First-principles data

| Crystal | Symmetry | Case | Theory | Result | experiment |
|---|---|---|---|---|---|
| ordered Si<sub>0.5</sub>Ge<sub>0.5</sub> | P3m1 | - | PBE | lattice constant a 3.962 Å; lattice constant c 13.00 Å; density 3.787 g/cm³; mean distance to the nearest neighbour 2.407 Å; shortest distance from Ge to its first shell of neighbours 2.427 Å; longest distance from Ge to its first shell of neighbours 2.502 Å | - |
| Cs<sub>2</sub>KInI<sub>6</sub> | Fm-3m | - | r2SCAN | lattice constant a 12.50 Å; density 4.019 g/cm³; mean distance to the nearest neighbour 3.260 Å | - |
| FeMnPdNi | Pmmm | uniaxial strain ε = +2% along [010] | PBE | lattice constant a 3.620 Å; lattice constant b 3.863 Å; lattice constant c 3.780 Å; density 8.666 g/cm³; mean distance to the nearest neighbour 2.617 Å; shortest distance from Mn to its first shell of neighbours 2.617 Å | - |
| CoIr<sub>2</sub>NiSi<sub>4</sub> | Pm | under 12 GPa | PBE | lattice constant a 5.428 Å; lattice constant b 2.983 Å; lattice constant c 6.167 Å; density 10.22 g/cm³; mean distance to the nearest neighbour 2.314 Å; shortest distance from Si to its first shell of neighbours 2.276 Å | - |
| RuCuAl<sub>2</sub> | Cmme | uniaxial strain ε = -1.2% along [100] | r2SCAN | lattice constant a 5.009 Å; lattice constant b 8.164 Å; lattice constant c 5.123 Å; density 6.931 g/cm³; mean distance to the nearest neighbour 2.524 Å; shortest distance from Cu to its first shell of neighbours 2.504 Å | - |
| RuFe<sub>2</sub>Ni | P4/mmm | - | PBE | lattice constant a 2.977 Å; lattice constant c 5.563 Å; density 9.142 g/cm³; mean distance to the nearest neighbour 2.506 Å | - |
| Mn<sub>3</sub>CuP<sub>4</sub>O<sub>16</sub> | Pm | - | PBE+U | lattice constant a 5.018 Å; lattice constant b 6.059 Å; lattice constant c 9.979 Å; β of the conventional cell 91.70 ° | - |
| Hg<sub>2</sub>SO<sub>4</sub> | P2/c | biaxially strained by -2% in the (001) plane | r2SCAN+D3(BJ) | lattice constant a 6.210 Å; lattice constant b 4.306 Å; lattice constant c 8.596 Å; density 7.199 g/cm³; mean distance to the nearest neighbour 1.681 Å; shortest distance from O to its first shell of neighbours 1.455 Å | Hg2SO4 (P2/c): a = 6.28, b = 4.427, c = 8.367 Å (X-ray diffraction, on the paper's own axes) |